According to r2SCAN, HfTaOs4Al2 [P4/mmm] has a K0 of 262 GPa.
According to r2SCAN+U+rVV10, Zn2MnSnO6 [P-31c] has a calculated density of 6.29 g/cc and an E_hull (compound itself excluded from the hull) of 36 meV/atom.
According to r2SCAN, Zr5O3 [C2] has an E_form of -2.19 eV atom⁻¹.
As measured, FeO(OH) (Cmc21) has a volume of 9.32 Å³/atom (diffraction). At the r2SCAN+U+rVV10 level, γ-FeO(OH) [Cmc21] shows a volume per atom of 9.2 Å³ per atom.
At the r2SCAN level, LaTa5N4 [C2/m] shows an E_form of -1.16 eV atom⁻¹.
According to HSE06, CsAgF6 [R-3] has a magnetization M of 0.00 Bohr magnetons per atom.
According to r2SCAN+U, Fe8V7O24 [P1] has a maximum local magnetic moment of 3.90 Bohr magnetons, a volume magnetization μ0M of 0.84 T and a FM stabilisation energy against the most favourable competing order of -126 meV per magnetic atom.
According to r2SCAN+D4, BiSe2 [C2/m] has a calculated direct band gap of 0.87 eV.
According to r2SCAN, CaZn2CoTe4 [P3m1] has a volume per atom of 27.5 Å³ per atom.
At the r2SCAN+U level, Sr3MgO4 [Pmmm] shows a magnetization M of 0.00 Bohr magnetons per atom.
At the r2SCAN level, BaTi5GaN2 [P4/mmm] shows an E_form of -0.82 eV atom⁻¹.
According to r2SCAN, Y4MgIrSi2 [I4/mcm] (remark: the magnetic order is undecided) has a magnetization M of 0.12 Bohr magnetons per atom.
At the HSE06 level, BaS3O9 [P2/c] shows a volume per atom of 20.0 Å³ per atom.
According to r2SCAN+rVV10, ErY3Cu4Ge4 [P63mc] has a volume per atom of 18.6 Å³ per atom.
According to r2SCAN, Zr10CoPd10Pb9Bi [Pmm2] has a calculated density of 10.11 g/cc, an E_hull (compound itself excluded from the hull) of 52 meV/atom, a cohesion energy of 4.77 eV atom⁻¹ and a total DOS at the Fermi energy of 0.18 per eV per atom.
At the r2SCAN+U level, MnSbO(BO3) [Pnma] shows a K0 of 63 GPa.